Measurements on Cd0.5Zn0.5S0.5Se0.5 (wurtzite, P63mc) find a band gap of 2.43 eV (film, 300 K, optical transmission). Within PBEsol, CdSSeZn (R3m) (lattice fixed to that of HgZnSSe) is found to have a computed minimum direct energy gap of 0.505 eV. As measured, Ge2SrZn2 (I4/mmm) has a band gap of 0 eV (metallic, no gap). Within r2SCAN, Ge2SrZn2 (I4/mmm) is found to have a computed VBM–CBM gap of 0.00 eV.